DFT results

Formula & Space group & Case & Theory & Remark & Volume [Å3/atom] & measured \\
\hline
FeCaSrGeO$_{6}$ & I$\bar{4}$m2, no. 119 & - & PET-OMat-S (machine-learned potential) & - & 12 & - \\
Bi$_{7}$Ga$_{5}$In$_{2}$ & R3m, no. 160 & - & DFT-PBEsol & - & 33 & - \\
Fe$_{2}$ZrGe & Fm$\bar{3}$m, no. 225 & - & SevenNet-0 (machine-learned potential) & - & 14 & - \\
FeNi2Co2Pt4 & Cm & - & DFT-PBEsol & - & 13 & - \\
M-niobium pentoxide & I4/mmm, no. 139 & - & CHGNet 0.3.0 (machine-learned potential) & - & 15 & volume = 14.29 Å³/atom (diffraction) \\
Cs2AgAuTe2 & P-6m2 & - & HSE12 & - & 37 & - \\
Ti5Rh4Pt & P4/mmm & - & DFT-PBEsol & - & 15 & - \\
rhombohedral CaSiF6 (calcium silicofluoride) & R-3, no. 148 & - & DFT-PBEsol & doubtful: the pseudopotential, basis or grid may have caused an error & 14 & - \\
AgPdSr$_{2}$ & P4/mmm, no. 123 & - & MACE-MPA-0 (machine-learned potential) & - & 28 & - \\
SnCdSTe & R3m, no. 160 & - & SevenNet-l3i5 (machine-learned potential) & - & 27 & - \\
CuAlF5 & Immm & - & DFT-PBEsol & - & 12 & - \\
TaLi$_{7}$O$_{6}$ & R3, no. 146 & (10$\bar{1}$0)-plane biaxial strain: +1% & DFT-PBEsol & - & 9 & - \\
Ga7AlSe5S3 & P3m1 & - & r2SCAN+D3(BJ) & - & 23 & - \\
MgCu$_{2}$GeTe$_{4}$ & I$\bar{4}$, no. 82 & - & MACE-MPA-0+D3(BJ) (machine-learned potential) & - & 28 & - \\
γ-cesium lead iodide & Pnma, no. 62 & (001)-plane biaxial strain: +1.5% & DFT-HSE06 & - & 48 & unstrained CsPbI3 (Pnma): volume = 47.46 Å³/atom (295 K, diffraction) \\
Nb3Al4 & Immm & - & DFT-PBEsol & - & 16 & - \\
PbZrSr$_{2}$O$_{6}$ & Pmna, no. 53 & - & TM & - & 14 & - \\
UNiGa & P-62m & - & DFT-PBEsol & - & 16 & volume = 17.32 Å³/atom (diffraction) \\
cubic perovskite barium bismuthate & - & - & LAK & - & 17 & BaBiO3 (C2/m): volume = 16.51 Å³/atom (diffraction) \\
C$_{34}$H$_{30}$N$_{4}$S$_{2}$ & P$\bar{1}$, no. 2 & - & DFT (LDA) & - & 9 & volume = 10.35 Å³/atom (293 K, diffraction) \\
Bi6TeO12 & R-3 & - & DFT-PBEsol & - & 15 & - \\
GaAlAg$_{2}$Mg$_{12}$ & Cmmm, no. 65 & (001)-plane biaxial strain: +1% & PET-OMat-S (machine-learned potential) & - & 21 & - \\
CaZrIrAl & F-43m & - & DFT-HSE06 & - & 18 & - \\
cubic perovskite rubidium tantalate & - & - & DFT-r2SCAN & - & 13 & RbTaO3 (C2/m): volume = 16.53 Å³/atom (diffraction) \\
O3-type sodium cobalt oxide & - & +0.5% [1$\bar{1}$00] uniaxial strain & PET-OMat-S (machine-learned potential) & - & 10 & - \\
KFeHf2O6 & Amm2 & - & DFT-PBEsol & not the ground state & 14 & - \\
Cu$_{6}$TaTi$_{2}$ & P6/mmm, no. 191 & at 1.5 gigapascals & EAM (force field) & - & 14 & - \\
Hg$_{3}$PbSe$_{3}$Te & Pmm2, no. 25 & - & PET-OMAD-S (machine-learned potential) & - & 33 & - \\
NiY$_{2}$Ge$_{3}$ & P6/mmm, no. 191 & (11$\bar{2}$0)-plane biaxial strain: -3% & PET-OMat-S (machine-learned potential) & - & 19 & - \\
Sr$_{2}$Se$_{3}$ & P$\bar{1}$, no. 2 & - & DFT (LDA) & - & 28 & - \\
Al$_{4}$Hf$_{2}$Y & I4/mmm, no. 139 & (001)-plane biaxial strain: -0.8% & BEEF-vdW & - & 20 & - \\
KTlI2 & R-3m & - & DFT-r2SCAN & - & 44 & - \\